Computed values

trigonal CdIr₂Sn₂ (space group P3̄m1, #164), biaxially strained by +2% in the (0001) plane | r2SCAN | a-axis lattice constant: 4.605 Å | unit-cell edge length c: 5.391 Å | crystallographic density Dx: 12.31 g/cc | average nearest-neighbour interatomic distance: 2.679 Å | minimum first-shell coordination distance d_min of Ir: 2.642 Å | d_max from Ir to its first coordination shell: 2.825 Å
Ga4AsSb3 (space group Pmm2) | HSE06 | a-axis lattice constant: 4.267 Å | b lattice parameter: 8.535 Å | unit-cell edge length c: 6.008 Å | crystallographic density Dx: 5.458 g/cc | average nearest-neighbour interatomic distance: 2.565 Å | average distance d_avg from Ga to the 4 nearest atoms: 2.611 Å
monoclinic arsenic selenide (space group P2₁/c, #14), biaxially strained by +1.5% in the (010) plane | r2SCAN+D3(BJ) | a-axis lattice constant: 4.406 Å | b lattice parameter: 9.929 Å | unit-cell edge length c: 12.98 Å | crystallographic density Dx: 4.795 g/cc | average nearest-neighbour interatomic distance: 2.411 Å | minimum first-shell coordination distance d_min of Se: 2.394 Å [experiment: As2Se3 (P21/c): a = 4.284 Å (X-ray diffraction, on the paper's own axes); unstrained As2Se3 (monoclinic, P21/c): density 4.85 g/cm³ (single crystal, 293 K)]
cubic GeSi₇ (space group P4̄3m, #215) | r2SCAN | a-axis lattice constant: 5.465 Å | crystallographic density Dx: 2.740 g/cc | average nearest-neighbour interatomic distance: 2.362 Å | minimum first-shell coordination distance d_min of Si: 2.358 Å | d_max from Si to its first coordination shell: 2.390 Å
trigonal ZrSiC₂ (space group P3m1, #156) | r2SCAN | a-axis lattice constant: 3.378 Å | unit-cell edge length c: 5.410 Å | crystallographic density Dx: 4.452 g/cc | average nearest-neighbour interatomic distance: 1.954 Å | minimum first-shell coordination distance d_min of Si: 1.852 Å | d_max from Si to its first coordination shell: 2.016 Å
WC-type niobium nitride, under uniaxial strain of -2% in the [112̄0] direction | r2SCAN | a-axis lattice constant: 2.952 Å | unit-cell edge length c: 2.883 Å | crystallographic density Dx: 8.269 g/cc | average nearest-neighbour interatomic distance: 2.217 Å | minimum first-shell coordination distance d_min of Nb: 2.217 Å | d_max from Nb to its first coordination shell: 2.237 Å [experiment: unstrained NbN (WC type, P-6m2): a = 2.95 Å (Nb-rich limit of homogeneity range); unstrained NbN (phase not stated): density 8.4 g/cm³ (298 K)]
γ-germanium telluride | r2SCAN+rVV10 (remark: doubtful: a label or description may not fit the structure that was computed) | a-axis lattice constant: 12.04 Å | b lattice parameter: 4.182 Å | unit-cell edge length c: 4.295 Å | crystallographic density Dx: 6.152 g/cc | average nearest-neighbour interatomic distance: 2.833 Å | minimum first-shell coordination distance d_min of Te: 2.833 Å [experiment: GeTe (R3m): density 6.14 g/cm³]
monoclinic Cd₂Sn₂As₂BiSb (space group C2, #5), under uniaxial strain of -1.2% in the [100] direction | r2SCAN | a-axis lattice constant: 14.04 Å | b lattice parameter: 6.341 Å | unit-cell edge length c: 6.464 Å | crystallographic density Dx: 6.103 g/cc | average nearest-neighbour interatomic distance: 2.709 Å | minimum first-shell coordination distance d_min of Bi: 2.875 Å